How well do first-principles methods describe octahydridosilsesquioxane (Si2O3H2)?

Lattice constant c: calculated: HSE06+D3 15.18 Å | expt.: 15.357 Å (diffraction); 15.162 Å (100 K, diffraction); 15.149 Å (29 K, diffraction)